compound; space group; system; method; Pourbaix decomposition energy at pH 7 and 1.23 V [eV per atom]; fraction of atoms, not counting oxygen and hydrogen, that pass into solution or the gas phase at pH 7 and a potential of 1.23 V [%]; Pilling–Bedworth ratio for the O-containing solids formed at pH 7 and 1.23 V
ScTiN2; Fd-3m; pH: 7; a Pourbaix diagram (r²SCAN, with tabulated energies of ions and oxides); 3.25; 50; 1.6